tausonite (strontium titanate), at 1.5 GPa by rigid-ion Morse (force field) → volume 12.0 Å³/atom; vs observed: SrTiO3 (Pm-3m) at ambient pressure: volume 11.91 Å³/atom (diffraction)
cubic sodium sulfide, (001) biaxial strain, ε = +1.6% by LDA → volume 22.2 Å³/atom; vs observed: unstrained Na2S (Fm-3m): volume 23.39 Å³/atom (diffraction)
B2 ZnY by PET-OMat-S (machine-learned potential) → volume 22.9 Å³/atom; vs observed: volume 22.90 Å³/atom (diffraction)
CdBi2 (P6/mmm, No. 191) by PBE → volume 30.6 Å³/atom
Gd3Co3C (Fd-3m) by PBE+U → volume 18.3 Å³/atom
BaPbTiSnO6 (I-4m2, No. 119) by PBE → volume 13.5 Å³/atom
WSe3 (P4/mbm), +0.75% biaxial strain in the (001) plane by GFN1-xTB (tight binding) (remark: doubtful: it relaxed to a cell whose proportions differ from the given one's by over 8%) → volume 33.3 Å³/atom
AuCuGa2O4 (P-6m2) by r²SCAN → volume 11.5 Å³/atom